| crystal | symmetry | functional | remark | volume [A^3/atom] | observed |
|---|---|---|---|---|---|
| stannite Cu₂CoSnS₄ | - | r2SCAN0 | - | 19.8 | volume = 19.63 Å³/atom (diffraction) |
| Fe₂B₂O₅ | P1̄ | revPBE | - | 10.2 | - |
| NaFeO2 | Pna21 | rev-vdW-DF2 | - | 13.5 | volume = 13.60 Å³/atom (diffraction) |
| hcp Sc | - | revPBE+D3 | - | 23.1 | volume = 24.81 Å³/atom (diffraction) |
| Ni2In-type MnPtGa | - | revPBE+D3 | - | 14.3 | volume = 15.08 Å³/atom (diffraction) |
| Re₃B | Cmcm | rVV10 | - | 12.8 | volume = 12.21 Å³/atom (diffraction) |
| SbSBr | Pnma | BEEF-vdW | - | 30.6 | volume = 26.75 Å³/atom (diffraction) |
| orthorhombic CaZrO3 | Pnma | RPBE | - | 13.5 | volume = 12.87 Å³/atom (diffraction) |
| TeI₄ | I4₁/amd | PBE | - | 51.2 | - |
| ThCr2Si2-type BaPd₂As₂ | - | revPBE+D3 | - | 20.3 | - |
| Rb₂AgVS₄ | Fddd | r2SCAN0 | - | 28.6 | volume = 28.16 Å³/atom (diffraction) |
| SmAlO₃ | Pnma | r2SCAN+D3 | - | 10.3 | volume = 10.46 Å³/atom (diffraction) |
| KGaSnSe₄ | I222 | r2SCAN0 | - | 31.7 | - |
| CsSmGeSe₄ | P2₁2₁2₁ | revPBE | - | 35.1 | volume = 31.04 Å³/atom (298 K, diffraction) |
| CsCl-type ScPt | - | vdW-DF-cx | - | 17.4 | volume = 17.48 Å³/atom (diffraction) |
| BaTe4O9 | C2/c | r2SCAN+D3 | - | 16.7 | volume = 16.88 Å³/atom (293 K, diffraction) |
| SrGeO3 | Pm-3m | B3LYP | - | 11.3 | SrGeO3 (C2/c): volume = 15.91 Å³/atom (293 K, diffraction) |
| NdScO₃ | Pnma | B3LYP | - | 13.3 | volume = 12.91 Å³/atom (diffraction) |
| HgIn₂Se₄ | I4̄ | optB86b-vdW | - | 28.9 | volume = 28.00 Å³/atom (diffraction) |
| wolframite-type MgMoO₄ | P2/c | r2SCAN | - | 10.9 | MgMoO4 (C2/m): volume = 13.23 Å³/atom (293 K, diffraction) |
| calcite-type ZnCO₃ | - | revPBE+D3 | - | 9.7 | volume = 9.39 Å³/atom (diffraction) |
| weissbergite (TlSbS₂) | - | B3LYP | it relaxed far from the starting structure | 33.6 | volume = 26.66 Å³/atom (diffraction) |
| LuFe₂O₄ | R3̄m | vdW-DF3-opt2 | - | 12.0 | volume = 12.34 Å³/atom (diffraction) |
| Cs₂HfF₆ | P3̄m1 | vdW-DF2 | - | 20.6 | volume = 19.65 Å³/atom (diffraction) |
| Ba3P3O10Cl | Pca21 | revPBE | - | 18.1 | volume = 16.64 Å³/atom (293 K, diffraction) |
| LiCu₃TiS₄ | P4̄3m | r2SCAN+D3 | - | 17.8 | - |
| rock-salt NaBr | Fm-3m | r2SCAN+D4 | - | 26.0 | volume = 26.64 Å³/atom (diffraction) |
| tetragonal CaWO₄ | - | vdW-DF2 | - | 13.9 | volume = 13.03 Å³/atom (diffraction) |
| Na₃MoO₄Cl | P4/nmm | r2SCANh | - | 16.3 | volume = 16.66 Å³/atom (296 K, diffraction) |
| RuGa₂ | Fddd | LAK | - | 14.6 | - |
| CaTaO₂N | Pmc2₁ | optB86b-vdW | - | 12.3 | - |
| PbBi₂S₄ | Pnma | r2SCAN0 | it relaxed far from the starting structure | 25.9 | volume = 25.03 Å³/atom (diffraction) |